DFT results

In the lab, unstrained SnS (Pnma) shows an electron mass of 0.45 m_e (density-of-states, approximate). When β-SnS in Cmcm (+2% biaxial strain in the (010) plane) is calculated with mBJ, the electron band mass is 0.27 mₑ. We ran HSE06+D3(BJ) on Nb2ZrSeTe5 in P3m1 (biaxially strained by +1.2% in the (0001) plane) and found that its density of states N(E) averaged over approximately EF ± 0.2 eV is 0.454 states/eV per atom. We ran r2SCAN on Cd2Pb3S3Se2 in R-3m and found that its cell parameter a is 4.138 Å, its length of lattice vector c is 50.73 Å, its density ρ is 7.289 g/cm3 and its average nearest-neighbour interatomic distance is 2.875 Å. When Ag3AsSe4 in P-43m is calculated with HSE06 (remark: doubtful), the density of states N(E) averaged over approximately EF ± 0.2 eV is 0.098 states/eV per atom. We ran PBEsol on Cu2SiSe3 in Cc (biaxially strained by +3% in the (100) plane) and found that its mean atomic volume is 21.1 Å³ per atom. When BaMgSeSO8 in R3 (at 5 GPa) is calculated with HSE06, the mean atomic volume is 12.4 Å³ per atom. In the lab, unstrained H4FeO2Cl2 (C2/m) shows a volume of 12.06 Å³/atom (diffraction). We ran vdW-DF-cx on H4FeO2Cl2 in C2/m (+1.5% uniaxial strain along [001]) and found that its mean atomic volume is 11.5 Å³ per atom. When GeSi11 in P31m is calculated with LDA, the directionally averaged hole effective mass (harmonic mean) is 0.247 mₑ. We ran LDA on SrCd2Sn2 in P2_1/m (constrained to the SrZn2Sn2 lattice) and found that its density of states N(E) averaged over approximately EF ± 0.2 eV is 0.160 states/eV per atom. When MgPbSSe in P-6m2 (biaxially strained by -0.8% in the (0001) plane) is calculated with PET-MAD-S 1.6+D3(BJ) (machine-learned potential), the strain energy per atom is 1.079 meV per atom and the average in-plane normal stress (+ tensile, − compressive) is -0.939 GPa. We ran PET-OMat-S (machine-learned potential) on Y2TiCoSi2 in P-4m2 (remark: without LO-TO splitting) and found that its highest-frequency Γ mode without LO–TO splitting is 373 1/cm. We ran HSE06 on Ba2Sc2O5 in Pbam (at 2 GPa) and found that its cell parameter a is 5.931 Å, its b is 11.74 Å, its length of lattice vector c is 3.967 Å, its density ρ is 5.346 g/cm3, its average nearest-neighbour interatomic distance is 2.157 Å and its shortest center-to-vertex distance in the Ba coordination polyhedron is 2.661 Å.